Computed values

[PBE+D3(BJ)] LiInO2 (space group P4/nmm), +0.75% biaxial strain in the (001) plane: mean atomic volume = 11.7 Å3/atom
[GGA-PBEsol] fcc gallium: mean atomic volume = 17.7 Å3/atom; vs measured: Ga (Cmcm): volume 18.63 Å³/atom (220 K, diffraction)
[PET-OMat-S (machine-learned potential)] Al2Co2Cu (space group R-3m), (0001) biaxial strain, ε = -1.2%: mean atomic volume = 12.4 Å3/atom
[PET-MAD-S 1.6 (machine-learned potential)] Nb3S4 (space group P63/m): mean atomic volume = 19.6 Å3/atom
[MACE-MPA-0 (machine-learned potential)] AlN3ScY (space group C2/m), +2.4% [001] uniaxial strain: mean atomic volume = 11.7 Å3/atom
[PBE+D3(BJ)] HfPtSe2Te2 (space group Pm): mean atomic volume = 24.4 Å3/atom
[GGA-PBEsol] O6Ru2SnSr (space group Imm2): mean atomic volume = 11.8 Å3/atom
[r2SCAN meta-GGA] Pb4C3Ge (space group P-4m2): mean atomic volume = 21.8 Å3/atom
[DFT-LDA] Ca3O4Zn (space group P-6m2): mean atomic volume = 14.4 Å3/atom
[GFN1-xTB (tight binding)] Ti4CN3 (space group C2/m): mean atomic volume = 9.4 Å3/atom
[GGA-PBE] HfMoO8Ti2 (space group P422): mean atomic volume = 10.3 Å3/atom
[GGA-PBE] GeIr2Pd2Si (space group P3m1): mean atomic volume = 15.2 Å3/atom